Compound; Space group; Case; Functional; Remark; Calculated band gap Eg [eV]; experiment
TlScTi2S6; Pmm2; -; DFT-PBEsol; -; 0.2; -
GaAl2P3; P3m1; -; HSE06@PBE; -; 2.3; -
Sn2GeCdO4; -; two-dimensional crystal, lattice parameters set to Sn2GeZnO4 values; HSE06@PBE; -; 2.0; -
romarchite (SnO); -; +0.5% biaxial strain parallel to (001); PBEsol+D3(BJ); -; 0.0; unstrained SnO (P4/nmm): band gap = 0.7 eV (indirect, approximate)
Sc3AlN4; Cm; -; optB88-vdW; -; 0.9; -
FeCrO4; -; two-dimensional crystal, uniaxially strained in-plane by +3%, normal to a shortest lattice vector, remaining dimensions unchanged; PBE+U; -; 0.0; -
Zr2GeSiO8; R3m; external pressure of 1.5 GPa; DFT (LDA); -; 4.6; -
CdZn3; Pmm2; uniaxially strained by -0.8% along [010]; DFT-PBEsol; doubtful: it relaxed to a cell whose proportions differ from the given one's by over 8%; 0.0; -
PtTl4; Im-3m; -; DFT-r2SCAN; -; 0.0; -
Cu2ZrP2; P-3m1; +0.8% biaxial strain parallel to (0001); DFT-PBEsol; -; 0.0; -
4H-SnS2; -; -; DFT (LDA); -; 0.9; band gap = 2.22 eV (4-layer polytype, optical absorption)
rhombohedral Sb; R-3m; -0.5% biaxial strain in the (0001) plane; LDA+SOC; -; 0.0; unstrained Sb (amorphous): band gap = 0.1 eV
In3Al2GaSe6; -; two-dimensional crystal; DFT-PBEsol; -; 1.7; -
WTiO4; Pmn21; -; LAK; -; 0.0; -
CaTiO3; Pm-3m; -; RPBE; -; 1.9; CaTiO3 (Pnma): band gap = 3.49 eV
t-HfO2; -; +3% axial strain along [001] at fixed cross-section; GW (G0W0 from PBE); -; 6.4; HfO2 (phase not stated): band gap = 6.0 eV (gate dielectric)
NbPtS4; -; two-dimensional crystal, +4.8% in-plane biaxial strain; GFN1-xTB (tight binding); -; 0.0; -
PdPt2; P-3m1; lattice parameters set to PdNi2 values; DFT-PBE; -; 0.0; -
Pb2SSe; R-3m; -; r²SCANh; -; 1.1; PbS0.5Se0.5 (alloy, Fm-3m): band gap = 0.33 eV (300 K)
ZrSnSSe3; -; sheet; DFT-HSE06; -; 0.7; -
Mg3ZnO4; R-3m; -; DFT-PBE; -; 3.4; -
SiGeO4; P2_1/c; +0.75% biaxial strain parallel to (001); DFT-PBEsol; -; 2.8; -
Pb3TiO5; I4/mcm; -; LDA+U; -; 1.4; -
AlBN2; P-6m2; -; GW (G0W0 from PBE); -; 4.3; -